Calculated properties

Crystal, Space group, Functional, Remark, Volume [Å³ per atom], experimental value
α-SbO2, -, optB86b-vdW, -, 13, volume 12.83 Å³/atom (diffraction)
ScAu2, I4/mmm, revTPSS, -, 18, -
KB3O5, P21/c, BEEF-vdW, -, 13, -
ZrSe3, P21/m, LAK, -, 26, volume 23.74 Å³/atom (diffraction)
alpha-Bi2O3, -, LAK, -, 18, volume 16.47 Å³/atom (diffraction)
rhombohedral Sb2Te3, -, "PET-OMat (a learned potential that was trained on PBE), at its own relaxed structure and not DFT's", -, 36, volume 31.24 Å³/atom (diffraction)
RbClO3, R3m, vdW-DF-cx, -, 17, volume 17.51 Å³/atom (diffraction)
chalcopyrite AgFeSe2, I-42d, DFT-PBE, -, 24, -
L12 CrPt3, Pm-3m, RPBE, -, 15, volume 14.52 Å³/atom (diffraction)
NaYTe4O10, P42/nbc, RPBE, -, 19, "volume 16.82 Å³/atom (298 K, diffraction)"
double perovskite Cs2NaFeCl6, Fm-3m, r²SCAN+D4, -, 27, "volume 27.64 Å³/atom (300 K, diffraction)"
fcc Al, -, BLYP, -, 17, volume 16.60 Å³/atom (diffraction)
Ba, Im-3m, r²SCAN+D4, -, 64, "volume 62.50 Å³/atom (5 K, diffraction)"
TeCl4, C2/c, DFT-PBE, it relaxed far from the starting structure, 40, volume 30.23 Å³/atom (diffraction)
orthorhombic CsPbBr3, -, vdW-DF-cx, -, 39, volume 39.83 Å³/atom (diffraction)
CdO, Fm-3m, rVV10, -, 14, volume 12.95 Å³/atom (diffraction)
alpha-Bi2Se3, -, DFT-PBE, -, 32, volume 28.38 Å³/atom (diffraction)
ThRh3, Pm-3m, r²SCAN+D4, -, 17, volume 17.73 Å³/atom (diffraction)
CuP2, P21/c, AM05, -, 16, volume 16.14 Å³/atom (diffraction)
Ag2Nb(S2)(P2S6), Pnma, DFT-PBEsol, -, 21, volume 20.92 Å³/atom (diffraction)
rock-salt BaO, -, vdW-DF3-opt2, -, 21, -
Cs3Sb2Br9, P-3m1, DFT-PBEsol, -, 37, volume 37.80 Å³/atom (diffraction)
VOCl, Pmmn, optB86b-vdW, -, 16, volume 16.44 Å³/atom (diffraction)
Y-123 (Ba2YCu3O7), -, revPBE+D3, -, 13, volume 13.28 Å³/atom (diffraction)
Tl6SeI4, P4/mnc, PBE0, -, 41, volume 37.04 Å³/atom (diffraction)
1T-TiTe2, -, LAK, -, 31, volume 26.76 Å³/atom (diffraction)
PdCrO2, R-3m, BLYP, -, 12, -
defect chalcopyrite ZnGa2Se4, I-4, DFT-PBEsol, -, 24, -
CsYTe3O8, R-3, MS2, -, 17, "volume 17.48 Å³/atom (298 K, diffraction)"
K3B6O10Cl, R3m, HSE06+D3, -, 13, "volume 12.99 Å³/atom (296 K, diffraction)"
rutile FeF2, -, r²SCAN+D4, -, 12, volume 12.17 Å³/atom (diffraction)
Ti5Si3, P63/mcm, optB86b-vdW, -, 15, volume 15.57 Å³/atom (diffraction)